compound; space group; system; functional; calculated band gap [eV]; measured
(100)-oriented WPt3 surface; I4/mmm, #139; 7.8 Å thin film; PBEsol; 0.0; -
Al9In3S14; Pm, #6; -; r2SCAN; 0.0; -
(101)-oriented L10 PdPt surface; -; 13.5 Å thin film; r2SCAN+D3(BJ)-ATM; 0.0; -
SrAlSi; P-6m2, #187; -; r2SCAN; 0.0; SrAlSi (phase not stated): band gap = 0 eV (a metal, no gap)
(100)-oriented Ti2CSi surface; Pmn2_1, #31; 8.9 Å thin film; PBE; 0.0; -
calcium nitride bromide (Ca2NBr); R-3m, #166; (11-20) facet, 3.7 Å thin film; HSE06@PBE; 2.0; -
WMoSe4; Pmma, #51; atomically thin sheet, 2 ML; HSEsol; 1.7; Mo0.5W0.5Se2 (monolayer, P63/mmc): optical gap = 1.63 eV (monolayer, 12 K, photoluminescence)
perovskite barium stannate; -; -; HSE06@PBE; 2.2; band gap = 3.1 eV (perovskite)
BiSb5Te9; Cm, #8; atomically thin sheet, 2 ML; LDA; 0.5; -
rhombohedral BTO; -; -; HSE03; 3.8; BaTiO3 (tetragonal, P4mm): band gap = 3.3 eV
Mg2SnSiN4; Pc, #7; -; rVV10; 2.2; -
SrPbCl4; R-3m, #166; -; PBEsol; 4.0; -
Ge2SeS; Pmc2_1, #26; -; rev-vdW-DF2; 0.9; Ge2SeS (alloy, Pnma): band gap = 1.38 eV (polarised absorption and photoreflectance)
indium antimonide (InSb); -; (100) slab, about 8 Å thick, with arsenic in place of the outermost antimony; PBE; 0.0; -
Mg2Zn3Te5; R3m; (010) surface, 4.4 Å film; HSE06+D3(BJ)-ATM; 3.5; -
Hf2N2S; P6_3/mmc, #194; -; PBEsol; 0.8; -
(11-20)-oriented InGa2Al2Sb5 surface; R3m, #160; 6.7 Å thin film; PBE+D3; 0.2; -
ScAl2N3; Cmc2_1, #36; -; PBEsol; 2.8; -
(11-20)-oriented In2PAs surface; R-3m, #166; 5.9 Å thin film; MS2; 0.0; -
Cd2SeTe; P3m1; (11-20) surface, 6.7 Å film; r2SCAN; 2.1; -
aluminum oxide (Al2O3); R-3, #148; (11-20) facet, 7.3 Å thin film; HSE06@PBE; 5.3; bulk Al2O3 (phase not stated): band gap = 8.8 eV (direct)
Ga3BP4; P-43m, #215; -; PBE; 1.1; -
zinc selenide (ZnSe); -; (110) slab, about 8 Å thick, with tellurium in place of the outermost selenium; HSE06; 2.6; -
(100)-oriented Al5P3As2 surface; Imm2, #44; 7.9 Å thin film; LDA; 1.3; -
HfZr2TiS8; Amm2, #38; -; optB86b-vdW; 0.8; -
(11-20)-oriented BaMg2P2 surface; P-3m1, #164; 8.8 Å thin film; PBE0@PBE; 2.9; -
MgO; Fm-3m; -; r2SCAN; 5.6; band gap = 7.8 eV (rock-salt, approximate)
Ag2GeS3; Cmc21; (010) surface, 10.4 Å film; PBEsol; 1.0; bulk Ag2GeS3 (Cmc21): band gap = 2.04 eV (powder, UV-vis diffuse reflectance)
(11-20)-oriented Mg2ZnS3 surface; P-3m1, #164; 3.6 Å thin film; HSE06@PBE; 3.0; -
delafossite CuRhO2; -; -; HSEsol; 2.2; optical gap = 1.9 eV (roughly, at an unstated temperature, by diffuse reflectance, on a powder)
NaSi2N3; Cmc21; (110) surface, 9.5 Å film; HSE06@PBE; 4.3; -
Sb2Ga2YN5; I-4m2; -; PBEsol; 0.0; -